Simulation summary

DFT-PBEsol run on TaWMo(010) surface (space group Amm2), film 4.5 angstroms in thickness finished: theoretical energy gap = 0.0 eV
GW (G0W0@PBEsol) run on ordered Al0.25In0.5Ga0.25P (space group Pm) finished: theoretical energy gap = 1.8 eV [lab value: Al0.25In0.5Ga0.25P (alloy, F-43m): band gap = 2.25 eV (disordered alloy, at direct-indirect crossover composition)]
DFT (LDA) run on Ni2AlBi(100) surface (space group Pmn21), film 3.9 angstroms in thickness finished: theoretical energy gap = 0.0 eV
DFT-r2SCAN run on ordered LiTa0.5Nb0.5O3 (space group R3) finished: theoretical energy gap = 4.1 eV
HSE06@PBE run on SiGeC2 (space group P-4m2), (100) surface, 7.9 Å film, hydrogen-capped finished: theoretical energy gap = 3.0 eV
PBE+D3(BJ) run on AlBN2, slab cut parallel to the (11-20) plane, ≈9-Å-thick layer, film plane {110} in the underlying cubic frame, outermost N exchanged for P finished: theoretical energy gap = 1.7 eV
HSEsol run on chalcopyrite copper indium selenide(110) surface, film 6.2 angstroms in thickness finished: theoretical energy gap = 1.6 eV [lab value: bulk CuInSe2 (chalcopyrite, I-42d): band gap = 1.0 eV (direct)]
DFT-HSE06 run on CoTa2O6 (space group P42/mnm), (001) surface, 4.5 Å film finished: theoretical energy gap = 2.7 eV [lab value: bulk CoTa2O6 (trirutile, P42/mnm): band gap = 3.22 eV (powder, UV-Vis diffuse reflectance)]
PBE0@PBE run on Al2AsSb (space group R3m), (11-20) surface, 10.5 Å film finished: theoretical energy gap = 1.8 eV
HSE06@PBE run on ordered Zn0.5Cd0.5SnO3 (space group R3) finished: theoretical energy gap = 2.6 eV
DFT-r2SCAN run on In2NAs(11-20) surface (space group R3m), film 5.8 angstroms in thickness finished: theoretical energy gap = 0.4 eV
DFT-r2SCAN run on NbVO5(100) surface (space group Pmn21), film 9.3 angstroms in thickness finished: theoretical energy gap = 1.9 eV
LDA (VWN) run on NiSi (space group Pmmn), (010) surface, 8.2 Å film finished: theoretical energy gap = 0.0 eV [lab value: bulk NiSi (Pnma): band gap = 0 eV (a metal, no gap)]
HSE06@PBE run on chalcopyrite ZnSiAs2 (space group I-42d) finished: theoretical energy gap = 1.8 eV [lab value: band gap = 1.7 eV (chalcopyrite, 298 K)]
DFT-PBE run on SnCu, slab cut parallel to the (10-10) plane, about 11 Å thick, with palladium in place of the outermost tin finished: theoretical energy gap = 0.0 eV
DFT-PBEsol run on Zr3Cl2F4, free-standing 2D crystal finished: theoretical energy gap = 1.3 eV
DFT-PBE run on ordered PbS0.5Se0.5(11-20) surface (space group R-3m), film 4.3 angstroms in thickness finished: theoretical energy gap = 1.7 eV [lab value: bulk PbS0.5Se0.5 (alloy, Fm-3m): band gap = 0.33 eV (300 K)]
DFT (LDA) run on HfSSe (space group P3m1), sheet, 2 layers finished: theoretical energy gap = 0.4 eV
PBE0@PBE run on wurtzite carborundum(10-10) surface, 5.3 Å layer with hydrogen surface passivation finished: theoretical energy gap = 5.1 eV [lab value: bulk SiC (2H, P63mc): band gap = 3.3 eV (indirect)]
DFT-HSE06 run on BiSbSe3 (space group R3m), free-standing 2D crystal, N = 3 layers finished: theoretical energy gap = 0.5 eV
DFT-PBEsol run on Sn3Si2CGe4(100) surface (space group Imm2), film 8.0 angstroms in thickness finished: theoretical energy gap = 0.0 eV
DFT-HSE06 run on In2SeS (space group P3m1), sheet, 2 layers finished: theoretical energy gap = 2.1 eV
non-SCC DFTB+LJ (tight binding) run on BN (boron nitride) (space group P-6m2), free-standing 2D crystal, N = 5 layers finished: theoretical energy gap = 3.9 eV [lab value: BN (P-6m2): optical gap = 5.83 eV (film, 1 layer, UV-vis absorption)]
DFT-PBE run on Nb2O5 (niobia) (space group Pmmn), (010) face, film 6.4 angstroms in thickness finished: theoretical energy gap = 1.9 eV [lab value: bulk Nb2O5 (amorphous): band gap = 3.4 eV]